First-principles data

r2SCAN gives MgRh2O6 in P42/mnm a largest atomic magnetic moment of 0.45 Bohr magnetons, a magnetisation μ_0M of 0.00 T, a spin polarization ratio at the Fermi energy (absolute value) of 0.0 % and an energy of the lowest non-ferromagnetic order relative to the ferromagnetic state of -8.2 meV per magnetic atom.
r2SCAN gives Mn₆Fe₃Se₁₀ in P2 (remark: the magnetic order is undecided) a largest atomic magnetic moment of 4.04 Bohr magnetons, a magnetisation μ_0M of 0.00 T and an energy of the lowest non-ferromagnetic order relative to the ferromagnetic state of -347 meV per magnetic atom.
r2SCAN predicts that SrMn₃O₆ in P3̄1m has a largest atomic magnetic moment of 3.81 Bohr magnetons, a magnetisation μ_0M of 0.00 T and an energy of the lowest non-ferromagnetic order relative to the ferromagnetic state of -110 meV per magnetic atom.
r²SCAN+U gives NaFe₅WO₁₁ in P6₃mc a largest atomic magnetic moment of 3.90 Bohr magnetons, a magnetisation μ_0M of 0.00 T and an energy of the lowest non-ferromagnetic order relative to the ferromagnetic state of -182 meV per magnetic atom.
r²SCAN+U+rVV10 gives TlVHBr2 in Cmcm a largest atomic magnetic moment of 1.89 Bohr magnetons, a magnetisation μ_0M of 0.00 T and an energy of the lowest non-ferromagnetic order relative to the ferromagnetic state of -182 meV per magnetic atom.
r²SCAN+U gives Cs₂GaMoF₆ in Fm3̄m a largest atomic magnetic moment of 1.75 Bohr magnetons, a magnetisation μ_0M of 0.00 T and an energy of the lowest non-ferromagnetic order relative to the ferromagnetic state of 0.0 meV per magnetic atom.
r²SCAN+U gives Ba2LaMoO6 in C2/m a largest atomic magnetic moment of 0.52 Bohr magnetons, a magnetisation μ_0M of 0.00 T and an energy of the lowest non-ferromagnetic order relative to the ferromagnetic state of -11 meV per magnetic atom.
r2SCAN predicts that Eu₂RhPd in P2₁/m (remark: the magnetic order is undecided) has a largest atomic magnetic moment of 6.77 Bohr magnetons, a magnetisation μ_0M of 1.60 T, a spin polarization ratio at the Fermi energy (absolute value) of 71 % and an energy of the lowest non-ferromagnetic order relative to the ferromagnetic state of 4 meV per magnetic atom.
r²SCAN+rVV10 gives CsMg₂Mn₂As₃ in P4mm a largest atomic magnetic moment of 4.06 Bohr magnetons, a magnetisation μ_0M of 0.00 T and an energy of the lowest non-ferromagnetic order relative to the ferromagnetic state of -346 meV per magnetic atom.
r²SCAN+U predicts that LiMnO₂ in I4₁/a has a largest atomic magnetic moment of 3.31 Bohr magnetons, a magnetisation μ_0M of 0.00 T and an energy of the lowest non-ferromagnetic order relative to the ferromagnetic state of -24 meV per magnetic atom. As measured, LiMnO2 (Pmmn) has an ordered moment of 3.69 μB (for Mn, at 11 K, by neutron diffraction, on a powder).
r2SCAN predicts that Np2ScIr3 in P63/mmc has a largest atomic magnetic moment of 3.52 Bohr magnetons, a magnetisation μ_0M of 0.00 T, a spin polarization ratio at the Fermi energy (absolute value) of 0.0 % and an energy of the lowest non-ferromagnetic order relative to the ferromagnetic state of -107 meV per magnetic atom.
PBE predicts that EuCrO₃ in Pm3̄m has a largest atomic magnetic moment of 6.45 Bohr magnetons, a magnetisation μ_0M of 1.33 T, a spin polarization ratio at the Fermi energy (absolute value) of 54 % and an energy of the lowest non-ferromagnetic order relative to the ferromagnetic state of -74 meV per magnetic atom.
r2SCAN gives V₃AsN in Cmcm a largest atomic magnetic moment of 0.93 Bohr magnetons, a magnetisation μ_0M of 0.00 T, a spin polarization ratio at the Fermi energy (absolute value) of 0.0 % and an energy of the lowest non-ferromagnetic order relative to the ferromagnetic state of -14.9 meV per magnetic atom.
r²SCAN+U+rVV10 gives Cs₂CrCl₆ in I4/mmm (remark: the magnetic order is undecided) a largest atomic magnetic moment of 2.04 Bohr magnetons, a magnetisation μ_0M of 0.00 T and an energy of the lowest non-ferromagnetic order relative to the ferromagnetic state of -1 meV per magnetic atom.
PBE predicts that Cr₂PSe₃Cl₃ in Cc has a largest atomic magnetic moment of 2.74 Bohr magnetons, a magnetisation μ_0M of 0.32 T and an energy of the lowest non-ferromagnetic order relative to the ferromagnetic state of 18 meV per magnetic atom.
r²SCAN+U gives Ni₃Os₂O₈ in P1 a largest atomic magnetic moment of 1.63 Bohr magnetons and a magnetisation μ_0M of 0.17 T.
PBE gives LaVO₃ in Pnma a largest atomic magnetic moment of 1.28 Bohr magnetons, a magnetisation μ_0M of 0.00 T, a spin polarization ratio at the Fermi energy (absolute value) of 0.0 % and an energy of the lowest non-ferromagnetic order relative to the ferromagnetic state of -33 meV per magnetic atom. In experiments on it, the ordered moment is 1.3 μB (distorted perovskite, for V, neutron scattering).
r²SCAN+rVV10 predicts that LaNbF7 in Pmmn has a largest atomic magnetic moment of 0.41 Bohr magnetons, a magnetisation μ_0M of 0.00 T and an energy of the lowest non-ferromagnetic order relative to the ferromagnetic state of -14 meV per magnetic atom.
r²SCAN+U predicts that Cu₃CrF₁₂ in P2₁/m has a largest atomic magnetic moment of 2.17 Bohr magnetons and a magnetisation μ_0M of 0.00 T.
r²SCAN+rVV10 gives NaNiMnO₄ in P2₁/m a largest atomic magnetic moment of 2.47 Bohr magnetons, a magnetisation μ_0M of 0.30 T and an energy of the lowest non-ferromagnetic order relative to the ferromagnetic state of -50 meV per magnetic atom.
r2SCAN gives GdPtIn in Pnma a largest atomic magnetic moment of 7.08 Bohr magnetons, a magnetisation μ_0M of 1.27 T, a spin polarization ratio at the Fermi energy (absolute value) of 28 % and an energy of the lowest non-ferromagnetic order relative to the ferromagnetic state of 3 meV per magnetic atom.
r2SCAN gives BaLaCo₄P₄ in P4/mmm (remark: the magnetic order is undecided) a largest atomic magnetic moment of 0.69 Bohr magnetons, a magnetisation μ_0M of 0.00 T, a spin polarization ratio at the Fermi energy (absolute value) of 0.0 % and an energy of the lowest non-ferromagnetic order relative to the ferromagnetic state of -1 meV per magnetic atom.
r²SCAN+rVV10 gives RbVO₂F in Pmm2 a largest atomic magnetic moment of 0.64 Bohr magnetons, a magnetisation μ_0M of 0.00 T and an energy of the lowest non-ferromagnetic order relative to the ferromagnetic state of -24.7 meV per magnetic atom.
r²SCAN+rVV10 predicts that Li₃GdBr₆ in C2 (remark: the magnetic order is undecided) has a largest atomic magnetic moment of 6.97 Bohr magnetons, a magnetisation μ_0M of 0.32 T and an energy of the lowest non-ferromagnetic order relative to the ferromagnetic state of 0.0 meV per magnetic atom.
r2SCAN gives Ra₂PbFeO₆ in I4mm a largest atomic magnetic moment of 3.02 Bohr magnetons, a magnetisation μ_0M of 0.00 T and an energy of the lowest non-ferromagnetic order relative to the ferromagnetic state of -24 meV per magnetic atom.
r2SCAN predicts that NdRh₆InB₂ in P4/mmm (remark: 4f moments left out; the magnetic order is undecided) has a largest atomic magnetic moment of 0.24 Bohr magnetons, a magnetisation μ_0M of 0.08 T, a spin polarization ratio at the Fermi energy (absolute value) of 12 % and an energy of the lowest non-ferromagnetic order relative to the ferromagnetic state of 0.4 meV per magnetic atom.
r²SCAN+U+rVV10 predicts that Mn(BF4)F2 in P21 (remark: the magnetic order is undecided) has a largest atomic magnetic moment of 3.17 Bohr magnetons, a magnetisation μ_0M of 0.52 T and an energy of the lowest non-ferromagnetic order relative to the ferromagnetic state of 0.0 meV per magnetic atom.
r2SCAN predicts that NaFe₄Sb₁₂ skutterudite has a largest atomic magnetic moment of 1.64 Bohr magnetons, a magnetisation μ_0M of 0.00 T, a spin polarization ratio at the Fermi energy (absolute value) of 0.0 % and an energy of the lowest non-ferromagnetic order relative to the ferromagnetic state of -48 meV per magnetic atom. Experiment gives it an ordered moment of 0.25 μB (for Fe).
r²SCAN+rVV10 predicts that CuCl₂·2H₂O in C2/m has a largest atomic magnetic moment of 0.67 Bohr magnetons, a magnetisation μ_0M of 0.00 T and an energy of the lowest non-ferromagnetic order relative to the ferromagnetic state of -18 meV per magnetic atom.
r2SCAN predicts that WPN₃ in P6̄2m (remark: the magnetic order is undecided) has a largest atomic magnetic moment of 1.41 Bohr magnetons, a magnetisation μ_0M of 0.14 T, a spin polarization ratio at the Fermi energy (absolute value) of 62 % and an energy of the lowest non-ferromagnetic order relative to the ferromagnetic state of -3 meV per magnetic atom.
r2SCAN gives Eu2SF2 in P-3m1 (remark: the magnetic order is undecided) a largest atomic magnetic moment of 6.72 Bohr magnetons, a magnetisation μ_0M of 1.63 T and an energy of the lowest non-ferromagnetic order relative to the ferromagnetic state of 0.0 meV per magnetic atom.
r2SCAN gives Mn3Ge2Sb in Cmcm a largest atomic magnetic moment of 3.48 Bohr magnetons, a magnetisation μ_0M of 1.06 T, a spin polarization ratio at the Fermi energy (absolute value) of 12 % and an energy of the lowest non-ferromagnetic order relative to the ferromagnetic state of 113 meV per magnetic atom.